DFT results

B4O3N2 [P1, #1]; the Bethe-Salpeter equation (on r²SCAN's bands); lowest singlet exciton binding energy from the Bethe–Salpeter equation 1.243 eV; splitting between the lowest singlet and the lowest bright exciton 0.000 meV; splitting between the lowest singlet and the first non-dark singlet 0.000 meV; total oscillator strength f_tot of the first bright exciton 8.02 per nm³; lowest bright exciton oscillator strength for optimally polarised light 24.1 per nm³; energy of the lowest singlet exciton relative to the lowest triplet 214.1 meV
rutile SnO2 [P42/mnm, #136]; the Bethe-Salpeter equation (on r²SCAN's bands); lowest singlet exciton binding energy from the Bethe–Salpeter equation 0.180 eV; energy of the lowest singlet exciton relative to the lowest triplet 11.8 meV; splitting between the lowest singlet and the first non-dark singlet 180 meV [experimental value: exciton binding = 0.03 eV (from the exciton spectra)]
LiMg2RuH7 [P63/mmc, #194]; the Bethe-Salpeter equation (on r²SCAN's bands); lowest singlet exciton binding energy from the Bethe–Salpeter equation 0.895 eV; splitting between the lowest singlet and the lowest bright exciton 681 meV; splitting between the lowest singlet and the first non-dark singlet 681 meV; total oscillator strength f_tot of the first bright exciton 0.39 per nm³; lowest bright exciton oscillator strength for optimally polarised light 0.6 per nm³; energy of the lowest singlet exciton relative to the lowest triplet 202.6 meV
ordered Hf0.5Ti0.5O2 [I-4m2, #119], gap: G0W0; the Bethe-Salpeter equation (on r²SCAN's bands); lowest singlet exciton binding energy from the Bethe–Salpeter equation 0.521 eV; E(first bright exciton) − E(S1) 0.000 meV; splitting between the lowest singlet and the first non-dark singlet 0.000 meV; total oscillator strength f_tot of the first bright exciton 3.21 per nm³; lowest bright exciton oscillator strength for optimally polarised light 4.8 per nm³; energy of the lowest singlet exciton relative to the lowest triplet 38.2 meV
CsRb3Mg2I8 [Pm, #6]; the Bethe-Salpeter equation (on r²SCAN's bands); lowest singlet exciton binding energy from the Bethe–Salpeter equation 0.536 eV; splitting between the lowest singlet and the lowest bright exciton 0.000 meV; splitting between the lowest singlet and the first non-dark singlet 0.000 meV; total oscillator strength f_tot of the first bright exciton 0.92 per nm³; lowest bright exciton oscillator strength for optimally polarised light 2.8 per nm³; energy of the lowest singlet exciton relative to the lowest triplet 116.0 meV
BaGeSe2 [Cc]; the Bethe-Salpeter equation (on r²SCAN's bands); lowest singlet exciton binding energy from the Bethe–Salpeter equation 0.187 eV; splitting between the lowest singlet and the lowest bright exciton 0.000 meV; splitting between the lowest singlet and the first non-dark singlet 0.000 meV; energy of the lowest singlet exciton relative to the lowest triplet 178.2 meV
BaNbVO6 [Pmc21, #26]; the Bethe-Salpeter equation (on r²SCAN's bands); lowest singlet exciton binding energy from the Bethe–Salpeter equation 0.971 eV; splitting between the lowest singlet and the lowest bright exciton 11 meV; splitting between the lowest singlet and the first non-dark singlet 11 meV; total oscillator strength f_tot of the first bright exciton 1.87 per nm³; lowest bright exciton oscillator strength for optimally polarised light 5.6 per nm³; energy of the lowest singlet exciton relative to the lowest triplet 261.6 meV
TlPO3 [Pnma, #62], gap: G0W0; the Bethe-Salpeter equation (on r²SCAN's bands); lowest singlet exciton binding energy from the Bethe–Salpeter equation 0.753 eV; splitting between the lowest singlet and the lowest bright exciton 0.000 meV; splitting between the lowest singlet and the first non-dark singlet 0.000 meV; total oscillator strength f_tot of the first bright exciton 6.10 per nm³; lowest bright exciton oscillator strength for optimally polarised light 18.3 per nm³; energy of the lowest singlet exciton relative to the lowest triplet 768.5 meV
BeXeF2 [C2221]; the Bethe-Salpeter equation (on r²SCAN's bands); lowest singlet exciton binding energy from the Bethe–Salpeter equation 1.062 eV; energy of the lowest singlet exciton relative to the lowest triplet 98.0 meV; lowest bright exciton oscillator strength for optimally polarised light 6.9 per nm³; total oscillator strength f_tot of the first bright exciton 4.58 per nm³; splitting between the lowest singlet and the first non-dark singlet 0.000 meV; splitting between the lowest singlet and the lowest bright exciton 0.000 meV
Mg3Pd(OH)6Cl2 [C2/m, #12]; the Bethe-Salpeter equation (on r²SCAN's bands); lowest singlet exciton binding energy from the Bethe–Salpeter equation 2.694 eV; splitting between the lowest singlet and the lowest bright exciton 1917 meV; splitting between the lowest singlet and the first non-dark singlet 1917 meV; total oscillator strength f_tot of the first bright exciton 0.17 per nm³; lowest bright exciton oscillator strength for optimally polarised light 0.5 per nm³; energy of the lowest singlet exciton relative to the lowest triplet 862.3 meV
Na3TlF6 [P31c, #159], gap: G0W0; the Bethe-Salpeter equation (on r²SCAN's bands); lowest singlet exciton binding energy from the Bethe–Salpeter equation 2.212 eV; splitting between the lowest singlet and the lowest bright exciton 285 meV; splitting between the lowest singlet and the first non-dark singlet 0.000 meV; total oscillator strength f_tot of the first bright exciton 0.15 per nm³; lowest bright exciton oscillator strength for optimally polarised light 0.2 per nm³; energy of the lowest singlet exciton relative to the lowest triplet 1023.7 meV
CuGaCl4 [P-42c, #112]; the Bethe-Salpeter equation (on r²SCAN's bands); lowest singlet exciton binding energy from the Bethe–Salpeter equation 0.755 eV; splitting between the lowest singlet and the lowest bright exciton 0.000 meV; splitting between the lowest singlet and the first non-dark singlet 0.000 meV; total oscillator strength f_tot of the first bright exciton 0.31 per nm³; lowest bright exciton oscillator strength for optimally polarised light 0.9 per nm³; energy of the lowest singlet exciton relative to the lowest triplet 101.4 meV
Y2Ge2O7 [C2/m, #12], gap: G0W0; the Bethe-Salpeter equation (on r²SCAN's bands); lowest singlet exciton binding energy from the Bethe–Salpeter equation 0.618 eV; splitting between the lowest singlet and the lowest bright exciton 0.000 meV; splitting between the lowest singlet and the first non-dark singlet 0.000 meV; total oscillator strength f_tot of the first bright exciton 0.73 per nm³; lowest bright exciton oscillator strength for optimally polarised light 2.2 per nm³
Sr3NiO4 [Pnma]; the Bethe-Salpeter equation (on r²SCAN's bands); lowest singlet exciton binding energy from the Bethe–Salpeter equation 1.701 eV; splitting between the lowest singlet and the lowest bright exciton 1273 meV; splitting between the lowest singlet and the first non-dark singlet 1107 meV; total oscillator strength f_tot of the first bright exciton 0.12 per nm³; lowest bright exciton oscillator strength for optimally polarised light 0.4 per nm³; energy of the lowest singlet exciton relative to the lowest triplet 746.3 meV
SrWO4 [I41/amd, #141], gap: G0W0; the Bethe-Salpeter equation (on r²SCAN's bands); lowest singlet exciton binding energy from the Bethe–Salpeter equation 2.136 eV; splitting between the lowest singlet and the lowest bright exciton 301 meV; splitting between the lowest singlet and the first non-dark singlet 88 meV; total oscillator strength f_tot of the first bright exciton 0.60 per nm³; lowest bright exciton oscillator strength for optimally polarised light 1.8 per nm³; energy of the lowest singlet exciton relative to the lowest triplet 593.9 meV
SnF3 [R-3, #148]; the Bethe-Salpeter equation (on r²SCAN's bands); lowest singlet exciton binding energy from the Bethe–Salpeter equation 0.972 eV; splitting between the lowest singlet and the lowest bright exciton 0.000 meV; splitting between the lowest singlet and the first non-dark singlet 0.000 meV; total oscillator strength f_tot of the first bright exciton 2.65 per nm³; lowest bright exciton oscillator strength for optimally polarised light 7.9 per nm³; energy of the lowest singlet exciton relative to the lowest triplet 785.3 meV
K11In(PO4)4 [P1, #1]; the Bethe-Salpeter equation (on r²SCAN's bands); lowest singlet exciton binding energy from the Bethe–Salpeter equation 1.329 eV; energy of the lowest singlet exciton relative to the lowest triplet 1557.5 meV; lowest bright exciton oscillator strength for optimally polarised light 3.2 per nm³; total oscillator strength f_tot of the first bright exciton 1.07 per nm³; splitting between the lowest singlet and the first non-dark singlet 0.000 meV; splitting between the lowest singlet and the lowest bright exciton 0.000 meV
BaSbO3 [Fm-3m, #225], gap: G0W0; the Bethe-Salpeter equation (on r²SCAN's bands); lowest singlet exciton binding energy from the Bethe–Salpeter equation 0.209 eV; E(first bright exciton) − E(S1) 0.000 meV; splitting between the lowest singlet and the first non-dark singlet 0.000 meV; total oscillator strength f_tot of the first bright exciton 4.93 per nm³; lowest bright exciton oscillator strength for optimally polarised light 4.9 per nm³
CdCN2 [R-3m]; the Bethe-Salpeter equation (on r²SCAN's bands); lowest singlet exciton binding energy from the Bethe–Salpeter equation 0.366 eV; splitting between the lowest singlet and the first non-dark singlet 366 meV; energy of the lowest singlet exciton relative to the lowest triplet 50.6 meV
BaCu2O4 [Cmmm, #65]; the Bethe-Salpeter equation (on r²SCAN's bands); lowest singlet exciton binding energy from the Bethe–Salpeter equation 1.394 eV; splitting between the lowest singlet and the lowest bright exciton 1229 meV; splitting between the lowest singlet and the first non-dark singlet 442 meV; total oscillator strength f_tot of the first bright exciton 0.17 per nm³; lowest bright exciton oscillator strength for optimally polarised light 0.5 per nm³; energy of the lowest singlet exciton relative to the lowest triplet 600.8 meV
pyrochlore Sc2Ge2O7; the Bethe-Salpeter equation (on r²SCAN's bands); lowest singlet exciton binding energy from the Bethe–Salpeter equation 0.898 eV; energy of the lowest singlet exciton relative to the lowest triplet 21.8 meV; lowest bright exciton oscillator strength for optimally polarised light 0.5 per nm³; total oscillator strength f_tot of the first bright exciton 0.49 per nm³; splitting between the lowest singlet and the first non-dark singlet 161 meV; splitting between the lowest singlet and the lowest bright exciton 161 meV
Rb2MgBr4 [I4/mmm]; the Bethe-Salpeter equation (on r²SCAN's bands); lowest singlet exciton binding energy from the Bethe–Salpeter equation 0.799 eV; splitting between the lowest singlet and the lowest bright exciton 0.000 meV; splitting between the lowest singlet and the first non-dark singlet 0.000 meV; total oscillator strength f_tot of the first bright exciton 3.48 per nm³; lowest bright exciton oscillator strength for optimally polarised light 5.2 per nm³
TlBF4 [Pnma, #62]; the Bethe-Salpeter equation (on r²SCAN's bands); lowest singlet exciton binding energy from the Bethe–Salpeter equation 1.357 eV; splitting between the lowest singlet and the lowest bright exciton 72 meV; splitting between the lowest singlet and the first non-dark singlet 72 meV; total oscillator strength f_tot of the first bright exciton 5.94 per nm³; lowest bright exciton oscillator strength for optimally polarised light 17.8 per nm³; energy of the lowest singlet exciton relative to the lowest triplet 1563.0 meV
CsScP2Se6 [P312, #149], gap: G0W0; the Bethe-Salpeter equation (on r²SCAN's bands); lowest singlet exciton binding energy from the Bethe–Salpeter equation 0.688 eV; splitting between the lowest singlet and the lowest bright exciton 96 meV; splitting between the lowest singlet and the first non-dark singlet 96 meV; total oscillator strength f_tot of the first bright exciton 1.22 per nm³; lowest bright exciton oscillator strength for optimally polarised light 1.8 per nm³; energy of the lowest singlet exciton relative to the lowest triplet 154.5 meV